| compound | space group | case | functional | remark | result | measured |
|---|---|---|---|---|---|---|
| monoclinic Ta9Pd25Si2 | C2, #5 | two solute atoms far from each other | hybrid DFT (HSE06) | doubtful: it includes the strain energy of another functional's geometry | E_int of the pair (< 0 for attraction) 1.085 eV | - |
| MgY2Se3 | I4/mmm | (100) surface, 7.9 Å film | hybrid DFT (HSE06) | doubtful: it includes the strain energy of another functional's geometry | surface energy 0.90 J m⁻² | - |
| monoclinic HfTi3Mo4C8 | P2/m, #10 | neutral C vacancy (V_{C}) (site 1 of 3), 32-atom cell, μi = μi(pure element) | MACE-MPA-0 (machine-learned potential) | - | defect formation enthalpy ΔHf -0.72 eV | - |
| Nb4VGe3 | I4/mcm | (100) surface, 10.0 Å film | HSE12s | - | density of states N(E) averaged over approximately EF ± 0.2 eV 0.618 states/eV per atom | - |
| tetragonal CoPt2(110) | I4_1/amd, #141 | d_slab = 4.0 Å | DFT-PBEsol | - | density of states N(E) averaged over approximately EF ± 0.2 eV 1.300 states/eV per atom; spin polarization near the Fermi level -51.57 %; largest local magnetic moment (spin contribution) 2.126 μ_B | - |
| LaPdSn | P-62m | (10-10) surface, 6.6 Å film | PET-OMat-S (machine-learned potential) | - | surface energy 0.90 J m⁻² | - |
| Pd2Au | C2/c | (001) surface, 6.9 Å film | DFT (r2SCAN) | - | density of states N(E) averaged over approximately EF ± 0.2 eV 1.672 states/eV per atom | - |
| monoclinic InSbSTe2 | Pm, #6 | 2D sheet, 2-layer-thick film | vdW-DF | - | computed smallest direct gap 0.441 eV | - |
| trigonal FeAlF6 | P-31c, #163 | neutral Fe vacancy (V_{Fe}), 48-atom supercell | DFT (r2SCAN) | - | average outward displacement of the defect's nearest neighbors -0.107 Å; maximum host-atom displacement 0.285 Å | - |
| rhombohedral TaW4S9Te | R3m, #160 | neutral W vacancy (V_{W}) (site 1 of 4), 45-atom supercell | hybrid DFT (HSE06) | - | density of states N(E) averaged over approximately EF ± 0.4 eV 0.129 states/eV per atom | - |
| trigonal Hf3CrAl2C2 | P3m1, #156 | neutral Al vacancy (V_{Al}) (12-fold site), 32-atom supercell | DFT (r2SCAN) | - | average outward displacement of the defect's nearest neighbors -0.004 Å; maximum host-atom displacement 0.123 Å | - |
| tetragonal Ba5Au2O8 | I4/mmm, #139 | substitutional Co on the Au site (Co_{Au}), on 1 of 4 sublattice sites | hybrid DFT (HSE06) | doubtful | computed width of the largest electronic gap close to EF 2.571 eV | - |
| tetragonal ZnInN | P4/nmm, #129 | - | DFT-PBEsol | - | computed Eg 0.00 eV | - |
| alpha-Zn3V2O8 | - | - | TM | doubtful: it includes the strain energy of another functional's geometry | formation energy -1.95 eV per atom | - |
| rhombohedral InGa6P7 | R3m, #160 | neutral In-on-P antisite (In_{P}) (site 4 of 7), 42-atom cell, μi = μi(pure element) | DFT-PBEsol | doubtful | defect formation enthalpy ΔHf 3.03 eV | - |
| rhombohedral LiYPo2(11-20) | R-3m, #166 | d_slab = 13.1 Å | rev-vdW-DF2 | - | CBM depth below vacuum 3.91 eV | - |
| cubic Rb2MgCdF6 | Fm-3m, #225 | neutral F vacancy (V_{F}), 30-atom supercell | DFT-PBEsol | doubtful | net spin magnetization integrated over the cell 0.376 μ_B; largest local magnetic moment (spin contribution) 0.064 μ_B | - |
| hexagonal TiAl2 | P6_3/mmc, #194 | - | DFT-PBEsol | - | V/N 15.7 Å^3/atom | TiAl2 (Cmmm): volume = 16.09 Å³/atom (diffraction) |
| orthorhombic Ag2SnTiS4 | Pmn2_1, #31 | substitutional Bi on the Sn site (Bi_{Sn}), on 1 of 4 sublattice sites | TASK | - | computed width of the largest electronic gap close to EF 1.046 eV; computed ε(lowest unoccupied) − ε(highest occupied) 0.000 eV | - |
| tetragonal PtAu | P4/nmm, #129 | neutral N interstitial defect (N_{i}), 36-site supercell, μ_Pt at the Pt-rich limit | r²SCAN+rVV10 | doubtful | defect formation enthalpy ΔHf 2.93 eV | - |
| orthorhombic Nb3AgHg | Fmm2, #42 | - | DFT (LDA) | doubtful: it includes the strain energy of another functional's geometry | mixing enthalpy with respect to I4/mmm Nb3Ag2 and I4/mmm Nb3Hg2 -23.53 meV atom⁻¹ | - |
| CsVS3 | - | (100) thin film, roughly 10 angstroms thick, using the ordered phase's crystallographic axes, outermost sulfur atoms replaced by oxygen | hybrid DFT (HSE06) | - | magnetization M 0.10 μ_B/atom | - |
| rhombohedral ZrTaC2 | R-3m, #166 | substitutional Hf on the Zr site (Hf_{Zr}), on 1 of 8 sublattice sites | hybrid DFT (HSE06) | - | density of states N(E) averaged over approximately EF ± 0.4 eV 0.202 states/eV per atom | - |
| tetragonal Ca8Y(001) | I4/mmm, #139 | d_slab = 10.9 Å | DFT (r2SCAN) | - | work function 2.80 eV | - |